Calculated properties

According to SevenNet-l3i5 (machine-learned potential), tetragonal ScGa2Al2 in I4/mmm, tetragonal (remark: without LO-TO splitting) has a highest phonon wavenumber at q = 0 (without LO–TO splitting) of 285 cm⁻¹.
According to DFT-PBEsol, rhombohedral ScB6As7 in R3, rhombohedral (remark: without LO-TO splitting) has a highest phonon wavenumber at q = 0 (without LO–TO splitting) of 649 cm⁻¹.
According to MACE-MPA-0 (machine-learned potential), rhombohedral KLuTe2 in R-3m, rhombohedral (remark: without LO-TO splitting) has a highest phonon wavenumber at q = 0 (without LO–TO splitting) of 137 cm⁻¹.
At the DFT-PBEsol level, tetragonal FeCoGa in I4mm, tetragonal (remark: without LO-TO splitting) shows a highest phonon wavenumber at q = 0 (without LO–TO splitting) of 279 cm⁻¹.
At the DFT-PBEsol level, trigonal In2Ga2PSb3 in P3m1, trigonal (remark: without LO-TO splitting) shows a highest phonon wavenumber at q = 0 (without LO–TO splitting) of 304 cm⁻¹.
At the PET-OMat-S+D3(BJ) (machine-learned potential) level, monoclinic C8H6Se2 in P2_1/c, monoclinic (under an applied pressure of 3 GPa) (remark: without LO-TO splitting) shows a highest phonon wavenumber at q = 0 (without LO–TO splitting) of 3192 cm⁻¹.
According to DFT-HSE06, MgSc2Fe in P4/mmm (+1% biaxial strain in the (001) plane) (remark: without LO-TO splitting) has a highest phonon wavenumber at q = 0 (without LO–TO splitting) of 296 cm⁻¹.
At the PET-OMat-S (machine-learned potential) level, Zr4Mg in C2/m (remark: without LO-TO splitting) shows a highest phonon wavenumber at q = 0 (without LO–TO splitting) of 251 cm⁻¹.
According to r²SCAN+D3(BJ), tetragonal SrRuAs in P4/nmm, tetragonal (remark: without LO-TO splitting) has a highest phonon wavenumber at q = 0 (without LO–TO splitting) of 270 cm⁻¹.
At the DFT (LDA) level, tetragonal CrCoFe6 in I4/mmm, tetragonal (remark: doubtful; without LO-TO splitting) shows a highest phonon wavenumber at q = 0 (without LO–TO splitting) of 323 cm⁻¹.
At the DFT-PBEsol level, cubic HfMnRhFe in F-43m, cubic (remark: without LO-TO splitting) shows a highest phonon wavenumber at q = 0 (without LO–TO splitting) of 205 cm⁻¹.
Experimentally, unstrained BaCd2P2 (P-3m1) has a highest zone-centre phonon of 262 cm⁻¹ (powder, Raman). At the DFT-r2SCAN level, trigonal BaCd2P2 in P-3m1, trigonal ((11-20)-plane biaxial strain: -1.5%) (remark: without LO-TO splitting) shows a highest phonon wavenumber at q = 0 (without LO–TO splitting) of 267 cm⁻¹.